Computed values

Crystal  Symmetry  Case  Functional  Mean atomic volume [Å³ per atom]  observed
rock-salt GeSe  -  under 4.5 GPa pressure  PW91  21  GeSe (Pnma) at ambient pressure: volume 22.91 Å³/atom (diffraction)
ordered W0.4Mo0.6  #12  uniaxial strain ε = +0.75% along [100]  EAM (force field)  16  -
Pt7PdGeSi7  #6  +3% (001) biaxial strain  GGA-PBEsol  15  -
GaAlNP  R3m  at 5 GPa  r2SCAN+D4  14  -